A 2D sheet of VCoCr<sub>2</sub>Cl<sub>12</sub> was studied in LDA, where its magnetic moment equals 0.50 μ_B/atom.
Within GGA-PBEsol, the (110) face of tantalum phosphide (TaP) (space group I4<sub>1</sub>md) (7.0 Å film) is found to have a work function φ of 4.24 eV.
tetragonal BaNi<sub>2</sub>As<sub>2</sub>(101) (3.8 Å film) was studied in GGA-PBE, where its DOS within ~0.2 eV of E<sub>F</sub> equals 0.426 states/eV per atom.
Ga<sub>2</sub>AlP<sub>3</sub>(11-20) (space group P3m1) (7.7 Å film) was studied in PBE+D3 (remark: doubtful: it includes the strain energy of another functional's geometry), where its E<sub>surf</sub> equals 1.02 J m⁻².
The (100) surface of CrSnO4 (space group Cmmm) (9.8 Å film) was studied in GGA-PBEsol, where its magnetic moment equals 0.33 μ_B/atom.
WMoSi<sub>4</sub> (space group P4/mmm) was studied in r²SCAN, where its DOS within ~0.4 eV of E<sub>F</sub> equals 0.102 states/eV per atom.
Within SevenNet-l3i5 (machine-learned potential), RuCoSi2Sb2 (space group R3m) is found to have a cell volume per atom of 17.3 Å^3/atom.
Na<sub>3</sub>Y<sub>3</sub>Se<sub>2</sub>S<sub>4</sub> (space group P-1) was studied in GGA-PBEsol, where its heat of formation equals -1.84 eV per atom.
Hf<sub>2</sub>SSe<sub>3</sub> (space group Pm) was studied in GLLB-SC, where its average electron effective mass equals 0.53 m0.
MgCdSe<sub>2</sub> (space group P3m1) was studied in GGA-PBEsol (remark: doubtful: it includes the strain energy of another functional's geometry), where its heat of formation equals -0.88 eV per atom.
Within GGA-PBEsol, InTiAs<sub>2</sub>(11-20) (space group P3m1) (4.2 Å film) is found to have a DOS within ~0.2 eV of E<sub>F</sub> of 0.752 states/eV per atom.
Within LDA, the point defect K<sub>Ba</sub> in BaPtP (space group P2<sub>1</sub>3) (1 in 8) (remark: doubtful: it includes the strain energy of another functional's geometry) is found to have an energy of substitution of 1.49 eV.
The (100) face of gallium niobate (GaNbO<sub>4</sub>) (space group C2/m) (11.9 Å film) was studied in LDA, where its electron affinity χ equals 4.78 eV.
Within GGA-PBE, the (001) face of sulphur (S) (space group Cmmm) (7.7 Å film) is found to have a DOS within ~0.2 eV of E<sub>F</sub> of 0.478 states/eV per atom.
Within WC, TaPO5 (space group P4/nmm) is found to have a heat of formation of -2.60 eV per atom.
Within PBE+D3(BJ), a 2D sheet of BiSbSTe<sub>2</sub> (space group R3m) (1 layer) is found to have an energy of cleavage of 0.47 J m⁻².
Within LDA, Nb substituting for Hf in rock-salt HfC (space group Fm-3m) (12.5% Nb) is found to have a DOS within ~0.4 eV of E<sub>F</sub> of 0.170 states/eV per atom.
Within LDA (VWN), ScInGe<sub>2</sub>Sb<sub>2</sub>Te<sub>8</sub> (space group R3m) is found to have a DOS within ~0.4 eV of E<sub>F</sub> of 0.241 states/eV per atom.
Within MACE-MPA-0 (machine-learned potential), PtNiTe<sub>2</sub>(10-10) (space group P-3m1) (3.6 Å film) is found to have an E<sub>surf</sub> of 0.39 J m⁻².
Within GGA-PBEsol, the (100) face of iron trigallide (FeGa<sub>3</sub>) (space group P4<sub>2</sub>/mnm) (12.4 Å film) (remark: doubtful) is found to have an average nearest-neighbor distance ⟨d<sub>NN</sub>⟩ of 2.363 angstrom, a z<sub>max</sub> − z<sub>min</sub> of the slab's atomic positions of 10.82 angstrom and a minimum nearest-neighbour distance of 2.243 angstrom.
Within GGA-PBEsol, NaLaHfZrO6 (space group Cm) is found to have a cell volume per atom of 13.2 Å^3/atom.
Within HSEsol, KO<sub>3</sub>Br(11-20) (space group R3m) (11.8 Å film) is found to have an electron affinity χ of 2.13 eV.
The (001) surface of HfTiO4 (space group C2/m) (19.4 Å film) was studied in GGA-PBEsol, where its electron affinity χ equals 3.61 eV.
HfZrCN (space group R3m) was studied in vdW-DF (remark: doubtful: it includes the strain energy of another functional's geometry), where its heat of formation equals -1.56 eV per atom.
Within GGA-PBE, BaFe<sub>2</sub>P<sub>2</sub>O<sub>8</sub>(100) (space group P-1) (4.0 Å film) is found to have a theoretical E<sub>gap</sub> of 0.84 eV. In experiments on bulk BaFe2P2O8 (R-3), the optical gap is 1.5 eV (optical spectroscopy).
Within PBE0@PBE, a slab cut parallel to the (001) plane of silver(I) chloride (AgCl) (about 11 Å thick) is found to have a theoretical E<sub>g</sub> (direct) of 4.598 eV.
AgIn(100) (space group C2/m) (7.2 Å film) was studied in r²SCAN, where its DOS within ~0.2 eV of E<sub>F</sub> equals 0.319 states/eV per atom.
Within GGA-PBEsol, NbMn(010) (space group Cmmm) (6.7 Å film) is found to have a work function φ of 4.44 eV.
Al<sub>2</sub>BN<sub>3</sub> (space group Amm2) was studied in PET-MAD-S 1.6 (machine-learned potential) (remark: doubtful: it includes the strain energy of another functional's geometry), where its energy relative to the composition-weighted average of BN and AlN in their P-6m2 forms equals 112.4 meV per atom.
hcp metallic rhodium(10-11) (space group P6<sub>3</sub>/mmc) (6.2 Å film) was studied in GGA-PBE, where its average nearest-neighbor distance ⟨d<sub>NN</sub>⟩ equals 2.650 angstrom, its z<sub>max</sub> − z<sub>min</sub> of the slab's atomic positions equals 4.354 angstrom and its minimum nearest-neighbour distance equals 2.641 angstrom.
Within GGA-PBE, LiAg(10-10) (space group P6<sub>3</sub>/mmc) (5.1 Å film) is found to have a theoretical E<sub>gap</sub> of 0.00 eV.
Within GGA-PBEsol, InGa<sub>2</sub>Al<sub>3</sub>As<sub>2</sub>P<sub>4</sub> (space group P1) is found to have a heat of formation of -0.41 eV per atom.